| crystal | space group | case | method | remark | result | experiment |
|---|---|---|---|---|---|---|
| calcite-type ScBO3 | - | +2% biaxial strain in the (11-20) plane | vdW-DF-cx | - | calculated electronic band gap 3.96 eV | - |
| wurtzite ZnSe | - | - | PBE | - | formation enthalpy -0.70 eV per atom | ZnSe (F-43m): formation enthalpy -163 kJ/mol, or -0.8447 eV/atom (298 K) |
| Sr3CrN3 | P63/m | at 2.5 GPa | vdW-DF-cx | - | average DOS within approximately ±0.4 eV of the Fermi level 0.285 states/eV per atom | - |
| InGaP2 | P3m1 | - | PET-OMAD-S (machine-learned potential) | - | volume 22.8 Å³/atom | - |
| BaAl4 | I4/mmm | +0.75% uniaxial strain along [001] | PBEsol | - | volume 23.0 Å³/atom | - |
| Ruddlesden-Popper Sr2TiO4 | I4/mmm | at 4 GPa | r²SCAN | - | unit-cell edge length a 3.859 angstrom; lattice parameter c 12.50 angstrom; density 5.121 g cm⁻³; average nearest-neighbor distance ⟨dNN⟩ 2.092 angstrom; minimum first-shell distance around O 1.930 angstrom; maximum distance from O to its first-shell neighbors 1.984 angstrom | Sr2TiO4 (I4/mmm) at ambient pressure: density 4.7 g/cm³; Sr2TiO4 (tetragonal layered perovskite, I4/mmm) at ambient pressure: a = 3.876, c = 12.561 Å (powder, from SrCO3 + TiO(OH)2, annealed 1100 C, X-ray diffraction) |
| Sr3WO6 | R-3 | - | PBEsol | - | formation enthalpy -2.80 eV per atom | - |
| body-centered cubic La | - | - | PBEsol | - | volume 34.9 Å³/atom | La (Fm-3m): volume 37.13 Å³/atom (diffraction) |
| Mg14SnSb | Amm2 | +2.4% biaxial strain in the (001) plane | PBEsol | - | volume 23.3 Å³/atom | - |
| Hf3ZrO8 | P-4m2 | at 12 GPa | PBE0 | - | calculated electronic band gap 6.76 eV | - |
| Ba3HfSn2S9 | Cmmm | - | PET-OMat-S (machine-learned potential) | - | volume 25.9 Å³/atom | - |
| TaRuCN | Pmm2 | at 4 GPa | PBE | - | volume 10.6 Å³/atom | - |
| InScS3 | P63/mmc | - | SevenNet-0 (machine-learned potential) | - | volume 23.7 Å³/atom | - |
| NbRh | Pmma | - | PBE | - | average DOS within approximately ±0.2 eV of the Fermi level 1.027 states/eV per atom; mean carrier speed at the Fermi energy 3.988 10⁵ m/s | - |
| pyrite-type PdSb2 | - | -3% uniaxial strain along [110], other dimensions held | PBEsol | - | average DOS within approximately ±0.4 eV of the Fermi level 0.315 states/eV per atom; energy relative to the unstrained structure 9.516 meV per atom; σ_uniaxial (tensile > 0) -4.620 GPa | - |
| P | - | freestanding sheet | PBEsol+D3(BJ) | - | conduction band minimum below the vacuum level 4.29 eV | - |
| CoAg2Cu | Pmm2 | +3% biaxial strain in the (001) plane, other dimensions held | PBEsol | - | magnetic moment per atom 0.41 Bohr magnetons per atom | - |
| y-Y2Si2O7 | - | +2% uniaxial strain along [100] | PBEsol | - | calculated smallest direct gap 5.279 eV | - |
| Sr2Y2Fe4O11 | Cmmm | - | PBE+U | - | formation enthalpy -2.58 eV per atom | - |
| Cu2ScAlO4 | C2/m | - | r²SCAN | doubtful | harmonic mean of the directional hole effective masses 5.322 mₑ | - |
| Ba2RuTaO6 | P4/mmm | - | SevenNet-l3i5 (machine-learned potential) | - | compression modulus 161 GPa | - |
| CoNi3Si8 | C2/m | -0.5% uniaxial strain along [010] | PBEsol | - | average DOS within approximately ±0.4 eV of the Fermi level 0.200 states/eV per atom; energy relative to the unstrained structure 0.222 meV per atom; σ_uniaxial (tensile > 0) -1.028 GPa | - |
| ScInGa2O6 | R3 | - | MACE-MPA-0 (machine-learned potential) | - | compression modulus 176 GPa | - |
| NbMo2WSe8 | Pmm2 | +1.5% biaxial strain in the (010) plane | r2SCAN+D3(BJ) | - | maximum distance from Mo to its first-shell neighbors 2.553 angstrom; strain along the (010) plane normal -0.620 % | - |